{"compound": "LiAl2S3I", "space_group": "Cm, #8", "method": "DFT-PBEsol", "remark": "doubtful", "hole mass (harmonic mean over directions) [m_e]": 0.699}
{"compound": "ScBi3Se6", "space_group": "R3m, #160", "method": "PET-OMat-S+D3(BJ) (machine-learned potential)", "shear modulus (Hill average) [GPa]": 17.08, "Young's modulus (Hill average) [GPa]": 44.11, "elastic constant C11 [GPa]": 69.64, "elastic constant C12 [GPa]": 23.99, "elastic constant C13 [GPa]": 23.07, "elastic constant C33 [GPa]": 44.69}
{"compound": "Rb2TiBr2Cl4", "space_group": "I4/mmm, #139", "method": "DFT (r2SCAN)", "remark": "doubtful", "mean electron mass [electron masses]": 2.42}
{"compound": "Nb2Ag", "space_group": "P4/nmm", "method": "PBEsol+DMFT", "largest lasting moment of a d shell in the paramagnet [μB]": 0.170, "largest instantaneous moment of a d shell [μB]": 1.787, "mass enhancement of the quasiparticles": 1.126}
{"compound": "Hg2SnPbAs4", "space_group": "I-42m, #121", "method": "DFT (r2SCAN)", "density of states within about 0.2 eV of the Fermi level [states/eV per atom]": 0.142}
{"compound": "CsNaO", "space_group": "P4/nmm, #129", "method": "SevenNet-l3i5+D3(BJ) (machine-learned potential)", "remark": "without LO-TO splitting", "top optical phonon [cm⁻¹]": 319}
{"compound": "Y2Pd4SnSi3", "space_group": "Amm2, #38", "method": "DFT (r2SCAN)", "volume [Å³ per atom]": 18}
{"compound": "ZnSb2Se", "space_group": "R3m, #160", "method": "optB88-vdW", "remark": "doubtful: the gap is so narrow that the bands may be crossed or inverted", "theoretical smallest direct gap [eV]": 0.193}
{"compound": "LiCuHgSnS4", "space_group": "I-4, #82", "method": "AM05", "hole mass (harmonic mean over directions) [m_e]": 0.333}
{"compound": "CaCu2Au3", "space_group": "P6/mmm", "method": "DFT-PBEsol", "resistivity times mean free path, ρλ (in the basal plane) [10⁻¹⁶ Ω m²]": 17.97, "resistivity times mean free path, ρλ (along c) [10⁻¹⁶ Ω m²]": 8.590, "Poisson's ratio (Hill average)": 0.330, "longitudinal speed of sound in a polycrystal [km/s]": 3.899, "transverse speed of sound in a polycrystal [km/s]": 1.966, "elastic Debye temperature [K]": 250.4}
{"compound": "BaAgP", "space_group": "P-6m2", "system": "-4.5% uniaxial strain along [0001], other dimensions held", "method": "DFT (r2SCAN)", "energy relative to the unstrained cell [meV/atom]": 16.99, "uniaxial stress, positive in tension [GPa]": -4.585}
{"compound": "Sc6As2PSe3", "space_group": "C2/m", "system": "-1.2% uniaxial strain along [100]", "method": "r2SCAN+D3(BJ)", "density of states within about 0.4 eV of the Fermi level [states/eV per atom]": 0.389, "energy relative to the unstrained cell [meV/atom]": 1.422, "uniaxial stress, positive in tension [GPa]": -1.944}
{"compound": "Nb2Ru", "space_group": "I4/mmm, #139", "method": "HSEsol", "lowest optical phonon at the zone centre (negative if imaginary) [cm⁻¹]": 161.6}
{"compound": "ordered AlP0.75As0.25", "space_group": "Amm2, #38", "method": "optB86b-vdW", "volume [Å³ per atom]": 21}
{"compound": "Y3LuB4", "space_group": "Cm, #8", "system": "biaxially strained by -0.8% in the (001) plane", "method": "r2SCAN+SOC", "density of states within about 0.2 eV of the Fermi level [states/eV per atom]": 0.581}
{"compound": "WSi2C3", "space_group": "Imm2, #44", "method": "DFT-PBEsol", "lowest optical phonon at the zone centre (negative if imaginary) [cm⁻¹]": 168.5}
{"compound": "SrGeSeO6", "space_group": "P312, #149", "method": "rMGGAC", "theoretical band gap [eV]": 3.9}
{"compound": "ZrSe2I2", "space_group": "C2/m", "system": "-1% biaxial strain in the (001) plane", "method": "DD-r2SCANH", "theoretical smallest direct gap [eV]": 2.357}
{"compound": "TlGa3Al2As6", "space_group": "P3m1, #156", "system": "with the lattice vectors of TlGa3Al2P6", "method": "rev-vdW-DF2", "remark": "doubtful: the gap is so narrow that the bands may be crossed or inverted", "theoretical band gap [eV]": 0.1}
{"compound": "AgHSe", "space_group": "Aem2, #39", "system": "biaxially strained by +3% in the (100) plane", "method": "SCAN+rVV10", "energy relative to the unstrained cell [meV/atom]": 2.160, "mean in-plane stress, positive in tension [GPa]": 0.650}
{"compound": "bcc V", "method": "PBEsol+DMFT", "largest lasting moment of a d shell in the paramagnet [μB]": 0.336, "largest instantaneous moment of a d shell [μB]": 1.932, "mass enhancement of the quasiparticles": 1.357}
{"compound": "Ag3PS4", "space_group": "Pmn21, #31", "system": "biaxially strained by +1.5% in the (001) plane", "method": "DFT-PBEsol", "volume [Å³ per atom]": 21, "experimental value": "unstrained Ag3PS4 (Pmn21): volume = 21.32 Å³/atom (diffraction)"}
{"compound": "Zr2PtPd", "space_group": "Cmmm, #65", "system": "with the lattice vectors of Ti2PtPd", "method": "HISS", "density of states within about 0.2 eV of the Fermi level [states/eV per atom]": 0.611, "mean Fermi velocity [10⁵ m/s]": 6.638}
{"compound": "BaTi2O5", "space_group": "C2, #5", "method": "hybrid DFT (HSE06)", "lattice constant a [Å]": 16.85, "lattice constant b [Å]": 3.913, "lattice constant c [Å]": 9.492, "density [g/cm³]": 5.113, "mean distance to the nearest neighbour [Å]": 1.939, "β of the conventional cell [°]": 102.9, "experimental value": "a = 16.909, b = 3.937, c = 9.419 Å (single crystal, on the paper's own axes), density = 5.2 g/cm³ (monoclinic, single crystal)"}